We ran r2SCAN meta-GGA on Sc₂TiMn (Fm-3m) and found that its mean atomic volume is 20.4 Å³ per atom.

When ScRuN (P4/mmm) is calculated with r2SCAN meta-GGA, the ΔHf is -1.22 eV/atom.

When the (130) face of Mn₃Pb (Cmcm) is calculated with r2SCAN meta-GGA, the surface energy γ is 0.77 J m⁻².

We ran PBEsol+Gutzwiller on Co₃Cu₅ (Pmmm) (bands: pbesol) and found that its quasiparticle mass renormalisation m*/m_DFT within the Gutzwiller approximation (GA) is 1.28, its electronic specific heat coefficient per formula unit (Gutzwiller approximation) is 38.5 mJ/(mol K²) and its Gutzwiller rms local moment √⟨m_z²⟩ at the most magnetic site is 1.52 μ_B.

We ran r2SCAN+U on MnInMoO4 (Imma) and found that its crystal density is 6.10 g/cm3 and its formation energy with respect to competing phases is 45 meV per atom.

When W₃N₅ (C2) is calculated with r2SCAN meta-GGA, the ΔHf is -0.34 eV/atom.

We ran HSE06 hybrid DFT on HoCu₂O₄ (C2/c) (remark: 4f levels left out) and found that its calculated energy band gap is 1.83 eV.

Experimentally, ZrO2 (P42/nmc) has a volume of 11.13 Å³/atom (diffraction). We ran r2SCAN+rVV10 on tetragonal zirconia and found that its mean atomic volume is 11.2 Å³ per atom.

As measured, CsAgF3 (I4/mcm) has a volume of 17.94 Å³/atom (diffraction). We ran r2SCAN meta-GGA on CsAgF₃ (I4/mcm) and found that its mean atomic volume is 17.9 Å³ per atom.

When La2HfO4 (C2/m) is calculated with r2SCAN meta-GGA, the mean atomic volume is 17.6 Å³ per atom.

We ran r2SCAN+rVV10 on ThCr2Si2-type BaCu₂S₂ and found that its ΔHf is -1.14 eV/atom.

We ran r2SCAN+U+rVV10 on Fe₃(PO₄)(OH)₆·3H₂O (Cmc2₁) and found that its ΔHf is -1.40 eV/atom.

We ran r2SCAN+DMFT at 600 K with a fixed double counting, paramagnetic on Mn₄CoSiB₂ (I4/mcm) (double counting: fixed, kelvin: 600) and found that its DMFT-calculated electronic gap of the paramagnet is 0.0 eV and its largest equal-time local moment ⟨m_z²⟩^(1/2) from dynamical mean-field theory (DMFT) is 2.17 μ_B.

We ran r2SCAN meta-GGA on La₁₅Ge₉O (P6₃mc) (remark: the magnetic order is undecided) and found that its maximum local magnetic moment is 0.11 μ_B, its magnetization is 0.04 T and its spin polarization ratio at the Fermi energy (absolute value) is 20 %.

We ran r2SCAN meta-GGA on ZrB8 (R-3m) and found that its ΔHf is -0.19 eV/atom.

We ran PBEsol+DMFT at 600 K with a fixed double counting on FeCo2Pd2Pt (Amm2) and found that its magnetic-ion character at the poorer band edge in DMFT, set to 0 if gapless or if a wide band determines the gap is 0.00 % and its average long-lived magnetic moment of the Fe atoms from DMFT is 2.81 μ_B.